Compound & Space group & expt. & Functional & Remark & Volume [Å³ per atom] \\
\hline
PdS$_6$Zr$_2$ & P$\bar{1}$, no. 2 & - & PET-MAD-S 1.6 (machine-learned potential) & doubtful: it relaxed to a cell whose proportions differ from the given one's by over 8% & 22 \\
PtTe & P4$_2$/mmc, no. 131 & PtTe (P63/mmc): volume = 19.93 Å³/atom (diffraction) & GGA-PBEsol & - & 26 \\